Computed values

Within Stillinger-Weber (force field), tetragonal ordered Cd0.5Hg0.5S in I-42d is found to have a mean atomic volume of 25.0 A^3/atom.

hexagonal AgCdZr in P6_3/mmc was studied in LAK, where its calculated band gap equals 0.00 eV.

Within PET-OMAD-S (machine-learned potential), tetragonal Ag2CuSbTe4 in I-42m (-1% uniaxial strain along [100]) is found to have a mean atomic volume of 30.4 A^3/atom.

ZnNiGaAl in P4mm was studied in LDA, where its heat of formation equals -0.20 eV/atom.

Within mTASK, rhombohedral ordered SnS0.25Se0.5Te0.25 in R3m (on the lattice of Pb4SSe2Te) is found to have a calculated lowest direct band-gap energy E_dir of 0.796 eV.

orthorhombic Cu3O4Sr in Cmmm was studied in TM, where its net spin moment equals 0.00 μB per atom.

orthorhombic SeTe2Zn3 in Imm2 was studied in Stillinger-Weber (force field), where its mean atomic volume equals 26.4 A^3/atom.

monoclinic gallium tantalate (GaTaO4) in C2/m was studied in GGA-PBEsol, where its lowest optical-branch frequency at the BZ center (negative for an imaginary mode) equals 84.64 1/cm, its average high-frequency dielectric constant equals 4.275 and its direction-averaged n(0) equals 2.068.

CsRbAu2Te2Se4 in C2 was studied in PET-OMat-S (machine-learned potential), where its heat of formation equals -0.49 eV/atom.

monoclinic AuGe2 in C2/c was studied in HSE, where its mean atomic volume equals 18.6 A^3/atom.

Within r²SCAN, gamma-tellurium dioxide in P2_12_12_1 is found to have a lowest optical-branch frequency at the BZ center (negative for an imaginary mode) of 53.79 1/cm, an average high-frequency dielectric constant of 4.565 and a direction-averaged n(0) of 2.137. Experimentally, TeO2 (alpha, tetragonal paratellurite, P41212) has an electronic permittivity of 5.38 (single crystal, along c, 300 K, FT-IR reflectance). Experimentally, TeO2 (phase not stated) has a refractive index of 2.35 (visible).

Within GGA-PBEsol, tetragonal PPd5Zn in P4/mmm is found to have a heat of formation of -0.51 eV/atom.